1. ZnCdMg₂O₄ (R-3m): LDA+U effective mass of electrons 0.26 m₀
2. InAgMg₂Ba (I4mm): vdW-DF D(E) averaged from about 0.2 eV below to about 0.2 eV above EF 0.775 states/eV per atom
3. YZrPd2 (Amm2): BEEF-vdW D(E) averaged from about 0.2 eV below to about 0.2 eV above EF 0.748 states/eV per atom, Fermi velocity averaged over the Fermi surface 3.323 10⁵ m/s
4. Pb₂AuNi (P-3m1), -3.6% biaxial strain in the (10-10) plane: r²SCAN (remark: without LO-TO splitting) highest-frequency Γ mode without LO–TO splitting 234 cm^-1
5. SnSi₂ (C2/m): TPSSh calculated band gap Eg 0.76 eV
6. ordered GaP₀.₈As₀.₂ (R3m), on the lattice of Ga5P4Sb: r²SCAN mean nearest-neighbor separation 2.409 Å, As-site bond length averaged over the 4 nearest neighbours 2.459 Å
7. CuHfSc₄ (P4/mmm): GGA-PBEsol compression modulus 70 GPa
8. SnRh₆Mo (P4/mmm): PET-OMAD-S (machine-learned potential) V/N 14.3 Å3/atom
9. Co₂C (Pnnm): MS-B86bl formation energy from the elements 0.21 eV/atom [experiment: formation enthalpy 4 kcal/mol (orthorhombic, 298 K)]
10. C₉Si (R3m): GFN1-xTB (tight binding) (remark: without LO-TO splitting) highest-frequency Γ mode without LO–TO splitting 1287 cm^-1
11. zinc blende AlAs, -3% uniaxial strain along [110]: LAK V/N 23.1 Å3/atom [experiment: unstrained AlAs (F-43m): volume 22.67 Å³/atom (diffraction)]
12. HgLiBr₃ (C2/m): CHGNet 0.3.0+D3(BJ) (machine-learned potential) (remark: without LO-TO splitting) highest-frequency Γ mode without LO–TO splitting 235 cm^-1
13. Cs2LiInCl6 (P-3m1), +1.5% uniaxial strain along [1-100]: r²SCAN strain-induced change in total energy 0.496 meV atom⁻¹, uniaxial tensile stress (negative in compression) 0.360 GPa
14. TiV2MoO6 (R3), -2.4% biaxial strain in the (11-20) plane: PET-OMat-S (machine-learned potential) strain-induced change in total energy 13.39 meV atom⁻¹, mean in-plane stress σ∥ (positive = tensile) -6.936 GPa
15. ordered Si₀.₅Ge₀.₅O₂ (I4₁/a): r²SCAN+D3(BJ) (remark: without LO-TO splitting) highest-frequency Γ mode without LO–TO splitting 902 cm^-1
16. Cu₂Sn₃Al (Fmm2): BEEF-vdW calculated band gap Eg 0.00 eV
17. GaAg₂Ti₃ (P4/mmm): HSE formation energy from the elements -0.06 eV/atom
18. Pt₄S₂SeOTe₄ (Cm): rVV10 formation energy from the elements -0.32 eV/atom
19. delafossite YCuO2 (R-3m), +2.4% biaxial strain in the (0001) plane: B3LYP calculated band gap Eg 4.38 eV [experiment: unstrained YCuO2 (phase not stated): optical gap 3.5 eV]
20. bct Si (I4/mmm), at 4 GPa: r²SCAN0 calculated band gap Eg 1.33 eV [experiment: Si (Fd-3m) at ambient pressure: band gap 1.17 eV (indirect)]
21. Ag₄CaP₂ (R-3m): rMS-RPBEl D(E) averaged from about 0.2 eV below to about 0.2 eV above EF 0.103 states/eV per atom
22. SrSnSe2 (Cm): TASK calculated band gap Eg 1.16 eV
23. GaPtV₂ (P4/mmm): GGA-PBEsol lowest ω_opt(Γ) (< 0 if imaginary) 142.1 cm^-1, basal-plane ρe-ph at 300 K 23.20 μΩ·cm, c-axis electron-phonon resistivity at 300 K 47.37 μΩ·cm, total EPC strength λ 0.665, conduction-electron mean free path at 300 K 3.072 nm
24. VAgCu₂Te₄ (P-42m): GGA-PBEsol effective mass of electrons 1.75 m₀
25. CsRbK2Br4 (P2/m): HSE vt (polycrystal) 1.477 km s⁻¹, Debye temperature from elastic constants 141.5 K
26. W4Nb3Mo (Cm), +1.5% biaxial strain in the (001) plane: HISS+SOC V/N 16.6 Å3/atom
27. hexagonal Mn₃Ge, -2.4% biaxial strain in the (11-20) plane: GGA-PBEsol net magnetic moment μ 1.04 μB/atom [experiment: unstrained Mn3Ge (D0_22, I4/mmm): saturation moment per atom 0.23 μB (298 K, composition Mn3.4Ge)]
28. HgCdMg₂Se₄ (I-4): GGA-PBEsol V/N 27.3 Å3/atom
29. MgSr₂S₃ (P-3m1): PBEsol on HSE06 bands with spin–orbit coupling electron mobility averaged over all directions at 300 K 53.04 cm2/V·s, basal-plane electron mobility at 300 K 54.58 cm2/V·s, c-axis electron mobility at 300 K 49.95 cm2/V·s
30. MoAgLiO₄ (I-4): r²SCAN V/N 15.7 Å3/atom
31. Cu₃Ag₂Pt (P2/m), on the lattice of NiAg2Cu3: GGA-PBEsol (remark: without LO-TO splitting) highest-frequency Γ mode without LO–TO splitting 265 cm^-1
32. GaIn₃P₂Sb₂ (C2), +1% biaxial strain in the (100) plane: GGA-PBEsol lowest ω_opt(Γ) (< 0 if imaginary) 49.60 cm^-1